Within PBE, HfKS<sub>2</sub> in R-3m, rhombohedral is found to have a net magnetic moment of 0.00 μB/atom. Within r2SCAN+rVV10, Pa3Co3Sb4 in I-43d is found to have a net magnetic moment of 0.00 μB/atom. When AgFeO2 (R-3m) is measured, the optical gap is 1.82 eV (3-layer polytype, powder, diffuse reflectance). delafossite AgFeO<sub>2</sub> in R-3m, rhombohedral was studied in r2SCANh, where its band gap by r2SCANh equals 2.02 eV and its excess of the least direct gap over the band gap by r2SCANh equals 0.03 eV. Within G0W0 with spin-orbit coupling, B<sub>2</sub>F<sub>2</sub>O<sub>3</sub>Pb in P31m, trigonal is found to have a computed band gap of 7.62 eV.